Formula  Space group  Case  Functional  Remark  Result  lab value
As2CsKO4  C2, no. 5  -  DFT (PBEsol)  -  formation energy per atom -1.5 eV atom⁻¹  -
Ca2CdPd2  C2/m  -  HSE06 hybrid DFT  -  computed bandgap energy 0.0 eV  -
Ga2ZnZr  P4/mmm, no. 123  -  DFT (PBEsol)  -  elastic-constant Debye temperature T_D 401.9 K  -
c-boron nitride  -  uniaxial [001] strain of +3.6%, laterally clamped  TM  -  computed bandgap energy 4.1 eV  unstrained BN (zincblende, F-43m): band gap = 6.4 eV (300 K)
Ag3Au3O4  R-3m  -  DFT (PBEsol)  -  density of states within about 0.2 eV of the Fermi energy 0.692 states/eV per atom  -
TaMoAu2  Cmmm  -  HSE06 hybrid DFT  -  density of states within about 0.2 eV of the Fermi energy 0.635 states/eV per atom; average electron speed at the Fermi level 5.522 10⁵ m/s  -
BaBi2In4  C2/m, no. 12  -  N12  -  density of states within about 0.2 eV of the Fermi energy 0.519 states/eV per atom  -
OSSb  I4/mmm, no. 139  uniaxial strain ∥ [110]: +2%  r2SCAN meta-GGA  without LO-TO splitting  highest Γ-point phonon frequency 521 cm⁻¹  -
chalcopyrite copper gallium telluride  -  uniaxial [100] strain of +3%, laterally clamped  PET-OMat-S (machine-learned potential)  without LO-TO splitting  highest Γ-point phonon frequency 187 cm⁻¹  -
Bi3InO16Ta4  P1, no. 1  -  r²SCAN+D3(BJ)-ATM  doubtful: it includes the strain energy of another functional's geometry  excess enthalpy over a mechanical mixture of P-1 BiTaO4 and P-1 InTaO4 13.53 meV atom⁻¹  -
CsO2Tl  R3m, no. 160  -  PET-OMAD-S (machine-learned potential)  -  G_VRH 22.30 GPa; aggregate Young's modulus Y (VRH) 60.88 GPa; C11 122.5 GPa; C12 70.75 GPa; C13 35.27 GPa; C33 149.4 GPa  -
CsNaMoCl6  P312  -  MACE-MPA-0 (machine-learned potential)  -  G_VRH 3.22 GPa; aggregate Young's modulus Y (VRH) 8.76 GPa; C11 15.70 GPa; C12 9.82 GPa; C13 8.18 GPa; C33 12.07 GPa  -
chalcopyrite zinc silicon nitride  -  (110)-plane biaxial strain: +2%  DFT (PBEsol)  -  static k value 10  -
Si2CN4  Aea2  -  r2SCAN meta-GGA  -  d_max from Si to its first coordination shell 1.728 angstrom  -
Rb2ZnGeTe4  I-42m  -  DFT (PBEsol)  -  hole conductivity effective mass (directional harmonic mean) 0.642 m_e; G_VRH 9.64 GPa; aggregate Young's modulus Y (VRH) 24.78 GPa; C11 32.51 GPa; C12 12.65 GPa  -
CsNa2RbTe4Ti  P2, no. 3  -  r²SCAN+D3(BJ)-ATM  -  volume 41 Å^3/atom  -
CsCl-type iron monosilicide  -  (110)-plane biaxial strain: -1%  CHGNet 0.3.0 (machine-learned potential)  -  lowest zone-center optical phonon frequency (negative if imaginary) 68.28 cm⁻¹  -
AuInLiY  F-43m, no. 216  -  DFT-LDA  -  computed minimum direct band gap 1.129 eV  -
Al3CuNiPt  P3m1, no. 156  -  HSE06 hybrid DFT  -  density of states within about 0.2 eV of the Fermi energy 0.190 states/eV per atom; G_VRH 66.02 GPa; aggregate Young's modulus Y (VRH) 174.6 GPa; C11 278.3 GPa; C12 116.2 GPa; C13 92.23 GPa  -
titanium dioxide  I-4, no. 82  constrained to the GeO2 lattice  r2SCAN meta-GGA  without LO-TO splitting  highest Γ-point phonon frequency 954 cm⁻¹  unstrained TiO2 (rutile, P42/mnm): highest zone-centre phonon = 826 cm⁻¹ (B2g, highest Raman-active mode)
Zr2NiP  Amm2  -  GAM  -  volume 16 Å^3/atom  -
Ag2Al2La  I4/mmm, no. 139  -  r²SCAN+SOC  -  volume 21 Å^3/atom  -
CGa2O  P-4m2, no. 115  -  r2SCAN meta-GGA  -  electron band mass 0.19 m_e  -
tin diselenide  I4/mmm, no. 139  -  rVV10  -  volume 26 Å^3/atom  SnSe2 (P-3m1): volume = 25.73 Å³/atom (diffraction)